Calculated properties

DFT-PBEsol gives SrLaSi2 (Cmcm) a Θ_D (elastic) of 327.0 K.

PET-OMAD-S (machine-learned potential) gives Ti2Pt2GePb (R3m) a formation energy of -0.7 eV per atom.

DFT-PBEsol gives NaHClBr (Cm) ((100)-plane biaxial strain: +0.75%) a cell volume per atom of 26 Å3/atom.

DFT (r2SCAN) gives Ga5P3Sb2 (R3m) a frequency of the lowest Γ-point optical mode (negative values denote imaginary frequencies) of 39.16 cm-1, an average lattice thermal conductivity at room temperature of 21.12 W/(m K), a 300 K lattice thermal conductivity (LTC) transverse to the c axis of 24.41 W/(m K) and a mean phonon thermal conductivity κ_ph at room temperature, excluding phonon-isotope scattering of 21.73 W/(m K).

DFT (r2SCAN) gives GaBNP (P3m1) (P = 4 GPa) an a-axis lattice constant of 3.164 angstrom, a unit cell dimension c of 5.324 angstrom, a ρ of 4.514 g cm⁻³, a mean nearest-neighbor separation of 1.769 angstrom, a shortest P nearest-neighbour distance of 1.966 angstrom and a distance from P to its farthest first-shell neighbor of 1.966 angstrom.

OFR2 gives HfVSi (P4/nmm) an electronic DOS in a window of about ±0.2 eV centered on the Fermi energy of 0.439 states/eV per atom.

DFT (LDA) predicts that Cd2Hg2SeTe3 (P3m1) has a second-order elastic constant C44 of 11.85 GPa, a VRH Poisson's ratio of 0.364, a longitudinal sound velocity v_l (polycrystalline) of 3.076 km/s, a transverse wave speed c_T in a polycrystalline solid of 1.423 km/s and a Θ_D (elastic) of 149.9 K.

PET-OMat-S (machine-learned potential) gives Ga3AlAs2N2 (P3m1) a formation energy of -0.1 eV per atom.

DFT (LDA) predicts that lead diselenide (PbSe2) (Pa-3) ((111)-plane biaxial strain: +2.4%) has a frequency of the lowest Γ-point optical mode (negative values denote imaginary frequencies) of 15.32 cm-1.

DFT-PBEsol gives Hg3ZnSeTe3 (Pmm2) ((001)-plane biaxial strain: +2.4%) a frequency of the lowest Γ-point optical mode (negative values denote imaginary frequencies) of 21.86 cm-1.

In the lab, ScVO4 (I41/amd) shows an optical gap of 3.49 eV (77 K, lowest band of the luminescence excitation spectrum). mBJ gives scheelite-type scandium vanadate a calculated direct gap E_g,dir of 3.297 eV.

DFT (r2SCAN) gives calcium magnesium oxide (CaMgO2) (Pmmn) ((001)-plane biaxial strain: +2.4%) a distance from Ca to its farthest first-shell neighbor of 2.393 angstrom and a perpendicular strain ε_⊥ along the (001) normal of -1.088 %.

SevenNet-0+D3(BJ) (machine-learned potential) predicts that Cs2H2TeSe (P1) has an ω_max(Γ) of the simulation cell of 2369 cm-1.

HISS predicts that Sr2Cu (Pnnm) (at the lattice parameters of Sr2Au) has an electronic DOS in a window of about ±0.2 eV centered on the Fermi energy of 0.624 states/eV per atom.

DFT (LDA) predicts that HfCoNiSi3 (R3m) ((0001)-plane biaxial strain: -0.5%) has an electronic DOS in a window of about ±0.2 eV centered on the Fermi energy of 0.351 states/eV per atom, an E(ε) − E(0) of 0.693 meV per atom and an average of the two in-plane principal stresses (tension taken as positive) of -1.385 GPa.

DFT-PBEsol predicts that SnGe4C (Imm2) (at 3 GPa) has an electronic DOS in a window of about ±0.2 eV centered on the Fermi energy of 0.169 states/eV per atom.